{"formula": "Cu2CdO4", "sg": "I41/a, No. 88", "case": "gap: HSE06, wavelength: 313, period: 100, width: 30, height: 150", "xc": "r2SCAN+U with the gap of HSE06, with independent particles", "n (film, λ = 313 nm)": 2.92, "film extinction coefficient at 313 nm": 2.37}
{"formula": "Au4Cd3Zn", "sg": "P4/mmm, No. 123", "xc": "r²SCAN", "magnetic moment per atom [μB per atom]": 0.0}
{"formula": "K2RuO2", "sg": "I4/mmm", "xc": "HSE06+D3", "mean atomic volume [Å³/atom]": 21}
{"formula": "La5Pd4S", "sg": "Immm, No. 71", "xc": "GGA-PBEsol", "calculated bandgap energy [eV]": 0.0}
{"formula": "Mg7BeSi16O40", "sg": "P2", "xc": "r²SCAN", "high-frequency relative permittivity": 2.22, "lowest optical phonon frequency at Γ [cm⁻¹]": 38, "max. Gamma-point phonon frequency (incl. LO/TO splitting) [cm⁻¹]": 1232}
{"formula": "MgBeMn2Ga4Mo3O16", "sg": "P3m1, No. 156", "xc": "HSE", "mean atomic volume [Å³/atom]": 11}
{"formula": "HfRuTe", "sg": "F-43m, No. 216", "xc": "r²SCAN", "mean atomic volume [Å³/atom]": 20}
{"formula": "trititanium pentoxide", "sg": "Cc, No. 9", "xc": "r2SCAN+U, with HSE06's ε∞", "low-frequency dielectric constant": 24}
{"formula": "Pt3AuIn7Sn", "sg": "R3m, No. 160", "xc": "r2SCAN+rVV10", "magnetic moment per atom [μB per atom]": 0.0}
{"formula": "hexagonal indium nitride", "xc": "r²SCAN", "mean atomic volume [Å³/atom]": 16, "measured": "volume = 15.39 Å³/atom (diffraction)"}
{"formula": "Nb9Ge2Sb", "sg": "P-3c1, No. 165", "case": "(02-21)-oriented surface", "xc": "r²SCAN", "E_surf [J m⁻²]": 2.1}
{"formula": "Zr3V5Si", "sg": "C2/m, No. 12", "xc": "r²SCAN", "rms group velocity of electrons at the Fermi energy [10⁵ m/s]": 1.47, "ħω_p,a [eV]": 1.90, "plasma frequency along the b axis [eV]": 2.36, "unscreened plasma frequency along c [eV]": 1.62}
{"formula": "Ru2B", "sg": "P42/mnm", "case": "(111) surface", "xc": "r²SCAN", "WF [eV]": 5.1}
{"formula": "Hf2GaC", "sg": "P63/mmc, No. 194", "xc": "phonons alone in r2SCAN, at 300 K", "electron MFP at 300 K from r²SCAN [nm]": 9.8}
{"formula": "Rb2Ba2Mg7Ga4F24", "sg": "Fd-3m", "xc": "r2SCAN, Reuss's bound at 300 K", "r2SCAN Reuss-averaged bulk modulus at 300 K [GPa]": 60.1}
{"formula": "HfTaSi2AsSe", "sg": "P4mm, No. 99", "xc": "GGA-PBEsol", "E_form [eV/atom]": -0.8}